First-principles data

Compound & Symmetry & Case & Functional & Remark & Result & measured \\
\hline
orthorhombic In3Ga2AlAs6 & Pmm2, no. 25 & zinc on the gallium site, 1 in 4 & HSE06 hybrid DFT & - & theoretical largest energy gap near the Fermi level 0.835 eV; theoretical E_LUMO − E_HOMO 0.000 eV & - \\
breyite (calcium metasilicate) & - & copper on the calcium site (site 3 of 3), 1 in 6 & SOGGA & - & theoretical largest energy gap near the Fermi level 3.068 eV; theoretical E_LUMO − E_HOMO 0.952 eV & - \\
hexagonal LiBaBi & P63/mmc, no. 194 & neutral vacancy on the lithium sublattice, 24-atom cell & TPSSh & - & theoretical largest energy gap near the Fermi level 0.782 eV; theoretical E_LUMO − E_HOMO 0.000 eV & - \\
monoclinic HgZn7Se8 & Pm, no. 6 & - & evGW@r2SCAN & - & theoretical largest energy gap near the Fermi level 1.887 eV; theoretical E_LUMO − E_HOMO 1.887 eV & - \\
monoclinic Al6PAs4Sb & Pm, no. 6 & germanium on the antimony site, 1 in 4 & HSE06 hybrid DFT & - & theoretical largest energy gap near the Fermi level 1.002 eV; theoretical E_LUMO − E_HOMO 0.000 eV & - \\
MgZn7O8 & C2/m & neutral O vacancy (site 1 of 4), 48-atom cell & DFT (PBEsol) & - & theoretical largest energy gap near the Fermi level 0.980 eV; theoretical E_LUMO − E_HOMO 0.980 eV & - \\
Al2TaNbO8 & C2 & neutral O vacancy (site 2 of 4), 24-atom cell & mBJ & - & theoretical largest energy gap near the Fermi level 2.136 eV; theoretical E_LUMO − E_HOMO 1.462 eV & - \\
6H-zinc sulphide & P63mc, no. 186 & tantalum on the zinc site (site 3 of 3), 1 in 18 & RS-DDH & doubtful: the moment doesn't fit the electron count, so bands are partly filled on this k-mesh & theoretical largest energy gap near the Fermi level 1.742 eV; theoretical E_LUMO − E_HOMO 0.000 eV; total magnetic moment per cell 1.5 μB; largest local magnetic moment (spin contribution) 0.895 μB & undoped ZnS (6H, P63mc): band gap 3.84 eV \\
monoclinic indium(III) telluride (In2Te3) & Cm, no. 8 & selenium on the tellurium site (3-fold site), 1 in 21 & HSE06 hybrid DFT & - & theoretical largest energy gap near the Fermi level 0.851 eV; theoretical E_LUMO − E_HOMO 0.851 eV & undoped In2Te3 (sphalerite, high-temperature, F-43m): band gap 1.0 eV (298 K, approximate) \\
monoclinic ScAlN2 & P2/m, no. 10 & - & HSE06 hybrid DFT & - & theoretical largest energy gap near the Fermi level 1.916 eV; theoretical E_LUMO − E_HOMO 1.916 eV & - \\
baddeleyite-type titanium dioxide & P21/c, no. 14 & arsenic on the titanium site, 25% As & HSE06 hybrid DFT & - & theoretical largest energy gap near the Fermi level 2.397 eV; theoretical E_LUMO − E_HOMO 0.000 eV & undoped TiO2 (tetragonal): band gap 3.05 eV \\
monoclinic zirconium dioxide & - & - & r2SCAN+SOC & - & theoretical largest energy gap near the Fermi level 4.219 eV; theoretical E_LUMO − E_HOMO 4.219 eV & band gap 5.5 eV \\
Zn7S4Se3 & Cm & - & HLE16 & - & theoretical largest energy gap near the Fermi level 2.956 eV; theoretical E_LUMO − E_HOMO 2.956 eV & - \\
monoclinic BTO (BaTiO3) & P21/m, no. 11 & - & DD-r2SCANH & - & theoretical largest energy gap near the Fermi level 6.752 eV; theoretical E_LUMO − E_HOMO 6.752 eV & BaTiO3 (P4mm): band gap 3.1 eV (single crystal) \\
orthorhombic Sr2SiS4 & Ama2, no. 40 & neutral vacancy on the silicon sublattice, 28-atom cell & r2SCAN+D3(BJ)-ATM & - & theoretical largest energy gap near the Fermi level 1.998 eV; theoretical E_LUMO − E_HOMO 1.998 eV & Sr2SiS4 (P21/m): optical gap 4.35 eV (roughly, the onset of absorption, at an unstated temperature, by diffuse reflectance, on a powder) \\
tetragonal Na2BaSiSe4 & I-42m, no. 121 & neutral selenium antisite on the sodium site, 32-atom cell & HSE03 & - & theoretical largest energy gap near the Fermi level 1.083 eV; theoretical E_LUMO − E_HOMO 0.000 eV; total magnetic moment per cell 1 μB; largest local magnetic moment (spin contribution) 0.540 μB & - \\